Formula	Space group	Case	Method	Remark	Result	lab value
W₂SSeTe₂	P3m1, No. 156	at 0.5 GPa	r2SCAN+rVV10	-	hole mass (harmonic mean over directions) 0.878 m_e	-
Sn₄C₃Ge	P3m1, No. 156	-	DFT (LDA)	-	density of states within about 0.2 eV of the Fermi level 0.167 states/eV per atom	-
NbWTe4	-	sheet, +1.5% biaxial strain in its plane	PET-OMAD-S (machine-learned potential)	-	energy relative to the unstrained cell 3.918 meV/atom; mean in-plane stress, positive in tension 1.123 N/m	-
Mg₃ZnO₄	R-3m, No. 166	-	revPBE+U	-	volume 9.7 Å³ per atom	-
CuPt-ordered Ga2PAs	R3m	-	LAK	-	calculated band gap 1.65 eV	Ga2PAs (alloy, F-43m): band gap = 2.0 eV (300 K)
HfMoCN	R3m	-	DFT-PBE	-	density of states within about 0.2 eV of the Fermi level 0.396 states/eV per atom; mean Fermi velocity 4.998 10⁵ m/s	-
cuprite Cu₂O	-	at 4 GPa	DFT (r2SCAN)	-	melting point 1079 K	Cu2O (cuprite, Pn-3m) at ambient pressure: melting point = 1235 °C
ScAsSe₂Te	-	2D form	DFT-PBEsol	doubtful	ionization energy 4.53 eV	-
Ga₂AlP₃	Cc, No. 9	-	DFT-PBEsol	-	volume 20.2 Å³ per atom	-
MgCdZn2Te4	Pm	-	DFT-PBE	-	lattice constant a 6.362 Å; lattice constant b 4.493 Å; lattice constant c 9.044 Å; density 4.997 g/cm³; mean distance to the nearest neighbour 2.714 Å; β of the conventional cell 90.03 °	-
PbFe2SnO6	P4/mmm	-	PBEsol+U	-	magnetic moment 0.84 μB per atom	-
CaAuBi	F-43m	-	DFT (r2SCAN)	-	density of states within about 0.2 eV of the Fermi level 0.100 states/eV per atom	-
Ca₂AlNbO₆	P4/mmm, No. 123	on the lattice of Sr2AlNbO6	DFT-PBE	-	mean distance to the nearest neighbour 2.085 Å; mean distance from the Ca site to its 12 nearest neighbours 2.808 Å	-
Na4SeSO8	F222	-3.6% uniaxial strain along [100], other dimensions held	DFT-PBEsol	-	energy relative to the unstrained cell 4.452 meV/atom; uniaxial stress, positive in tension -3.120 GPa	-
Pb3C2Ge	P3m1	-0.75% biaxial strain in the (0001) plane	WC	-	density of states within about 0.2 eV of the Fermi level 0.252 states/eV per atom	-
PbSnO₃	P4mm, No. 99	-	DFT (r2SCAN)	doubtful: it includes the strain energy of another functional's geometry	formation energy -1.66 eV per atom	-